We ran revPBE+D3(BJ) on Mg2AgCd (space group Fm-3m) (external pressure of 2 GPa) and found that its electronic DOS in a window of about ±0.2 eV centered on the Fermi energy is 0.252 states/eV per atom and its average Fermi velocity is 13.11 10⁵ m/s. We ran PET-OMAD-S+D3(BJ) (machine-learned potential) on cubic SrZrO3 (space group Pm-3m) and found that its atomic volume is 13.8 A^3/atom. Experiment gives SrZrO3 (Pnma) a volume of 13.79 Å³/atom (diffraction). When Hf3ZrO8 (space group Amm2) is calculated with DFT-PBEsol, the first-shell Zr bond distance (max.) is 2.074 angstrom. We ran DFT-r2SCAN on PtCu2Al3 (space group Fmm2) and found that its formation enthalpy is -0.34 eV atom⁻¹.